Simulation summary

| Crystal | Space group | Case | Method | Remark | Result | expt. |
|---|---|---|---|---|---|---|
| Ti2Ge | P-62m | (10-10) surface, 17.9 Å film | HSE | - | DOS within ~0.2 eV of EF 0.489 states/eV per atom | - |
| W-Ru-Ga compound WRu2Ga | P4/mmm | (110) surface, 4.2 Å film | optB88-vdW | - | DOS within ~0.2 eV of EF 0.777 states/eV per atom | - |
| Rh-Sn compound Rh3Sn | I4/mmm | (100) surface, 4.0 Å film | SCAN+rVV10 | - | DOS within ~0.2 eV of EF 1.478 states/eV per atom | - |
| Au-Ag compound Au4Ag5 | I4/mmm | (110) surface, 12.2 Å film | GGA-PBEsol | - | DOS within ~0.2 eV of EF 0.302 states/eV per atom | - |
| Ni-In compound Ni8In | I4/mmm | - | LDA | - | DOS within ~0.2 eV of EF 1.694 states/eV per atom; spin polarization ratio near the Fermi energy -62.63 %; largest atomic spin magnetic moment 0.418 μ_B | - |
| PrPd2Si2 | I4/mmm | - | PBEsol+SOC | not the ground state | DOS within ~0.2 eV of EF 2.571 states/eV per atom; largest atomic spin magnetic moment 1.789 μ_B; maximum absolute m_orb over all atomic sites 2.151 μ_B | - |
| Ag-Cu-Zn compound AgCu5Zn4 | P4/mmm | (101) surface, 5.7 Å film | HSE | doubtful: the k-mesh, or the interpolation on it, may be too coarse | DOS within ~0.2 eV of EF 0.206 states/eV per atom | - |
| IrGe (iridium germanide) | Pnma | - | r2SCAN+D3(BJ) | - | DOS within ~0.2 eV of EF 0.528 states/eV per atom | - |
| Hf2NbWC4 | C2/m | - | r²SCAN | - | DOS within ~0.2 eV of EF 0.314 states/eV per atom | - |
| Mg-Hf-Ir compound MgHf2Ir3 | P4/mmm | (110) surface, 6.7 Å film | HSE | doubtful | DOS within ~0.2 eV of EF 0.400 states/eV per atom | - |
| CaScSe2 (calcium scandium selenide) | R-3m | - | HSE | - | DOS within ~0.2 eV of EF 0.387 states/eV per atom; average Fermi velocity 5.775 10⁵ m/s | - |
| Mn-Fe compound Mn3Fe4 | I4mm | - | GGA-PBEsol | doubtful | DOS within ~0.2 eV of EF 1.077 states/eV per atom; spin polarization ratio near the Fermi energy -4.54 %; Hill-averaged shear modulus GH 142.1 GPa; Young's modulus E in the Hill approximation 348.0 GPa; single-crystal elastic constant C11 528.3 GPa; single-crystal elastic constant C12 25.50 GPa | - |
| V-Ir compound V11Ir | Immm | (001) surface, 18.7 Å film | HSE | - | DOS within ~0.2 eV of EF 0.824 states/eV per atom | - |
| Co-Al compound Co5Al | P-62m | (10-10) surface, 7.4 Å film | HSE | doubtful: the cells may be in different spin or electronic states, so their differences needn't come from the stated change | DOS within ~0.2 eV of EF 0.264 states/eV per atom; spin polarization ratio near the Fermi energy -9.26 %; largest atomic spin magnetic moment 2.070 μ_B | - |
| Nb4V2C3 (niobium vanadium carbide) | - | thin film exposing the (10-10) face, about 9 Å thick ({11-20} on the underlying hexagonal axes), with Ta for the outermost Nb | r²SCAN | - | DOS within ~0.2 eV of EF 0.490 states/eV per atom; spin polarization ratio near the Fermi energy 6.59 %; largest atomic spin magnetic moment 1.049 μ_B | - |
| Ti5Ru4Al | P4/mmm | (101) surface, 12.0 Å film | HISS | - | DOS within ~0.2 eV of EF 0.380 states/eV per atom | - |
| Mg-La-Cu compound MgLa2Cu2 | P4/mbm | (101) surface, 7.0 Å film | GGA-PBEsol | - | DOS within ~0.2 eV of EF 1.077 states/eV per atom | - |
| TiSTe | P2/m | freestanding sheet, 1 layer | rMS-RPBEl | - | DOS within ~0.2 eV of EF 0.247 states/eV per atom | - |
| Zr-Ni-Bi compound Zr4NiBi2 | I4/mcm | (101) surface, 9.2 Å film | HSE | - | DOS within ~0.2 eV of EF 0.625 states/eV per atom | - |
| Ca-Ag-In compound CaAg3In | I4mm | (100) surface, 8.2 Å film | HSE | doubtful | DOS within ~0.2 eV of EF 0.431 states/eV per atom | - |
| Sc5AsSe4 | Immm | - | rev-vdW-DF2 | - | DOS within ~0.2 eV of EF 0.521 states/eV per atom | - |
| Eu-Ga compound EuGa | C2/m | (001) surface, 5.2 Å film | GGA-PBEsol | doubtful | DOS within ~0.2 eV of EF 1.617 states/eV per atom | - |
| LiUN2 (lithium uranium nitride) | I41/amd | (001) surface, 16.5 Å film | PBEsol+SOC | doubtful | DOS within ~0.2 eV of EF 1.214 states/eV per atom; largest atomic spin magnetic moment 0.662 μ_B; maximum absolute m_orb over all atomic sites 0.703 μ_B | - |
| Th-Cd compound ThCd2 | P6/mmm | (11-20) surface, 12.5 Å film | r2SCAN+D3(BJ)-ATM | doubtful | DOS within ~0.2 eV of EF 0.818 states/eV per atom | - |
| V-W-Sn compound VWSn | I4/mmm | (101) surface, 9.4 Å film | r2SCAN+SOC | - | DOS within ~0.2 eV of EF 0.849 states/eV per atom | - |
| MgAg2Cu | - | (110) film, about 11 Å thick, with Cd for the outermost Ag | BEEF-vdW | - | DOS within ~0.2 eV of EF 0.364 states/eV per atom | - |
| Y-Ni-Cu compound YNi2Cu4 | - | thin film exposing the (101) face, about 8 Å thick (on the ordered crystal's own axes), with Au for the outermost Cu | GGA-PBEsol | - | DOS within ~0.2 eV of EF 0.664 states/eV per atom | - |
| Ir2PdSi2 (iridium palladium silicide) | P4/mbm | (100) surface, 17.5 Å film | BLYP | - | DOS within ~0.2 eV of EF 0.398 states/eV per atom | - |
| PrAgSb2 (praseodymium silver antimonide) | P4/nmm | - | HSE | - | DOS within ~0.2 eV of EF 0.844 states/eV per atom; spin polarization ratio near the Fermi energy 71.78 %; largest atomic spin magnetic moment 2.201 μ_B | ordered moment 2.95 μB (for Pr, 1.4 K, neutron powder diffraction) |
| Pd4AuSn | C2/m | (100) surface, 16.7 Å film | OFR2 | - | DOS within ~0.2 eV of EF 0.480 states/eV per atom | - |
| HfV2WN2 (hafnium vanadium tungsten nitride) | P4mm | (110) surface, 4.3 Å film | MS1 | - | DOS within ~0.2 eV of EF 0.882 states/eV per atom | - |
| Mg3PdAu | Cmcm | (001) surface, 9.4 Å film | TM | - | DOS within ~0.2 eV of EF 0.415 states/eV per atom | - |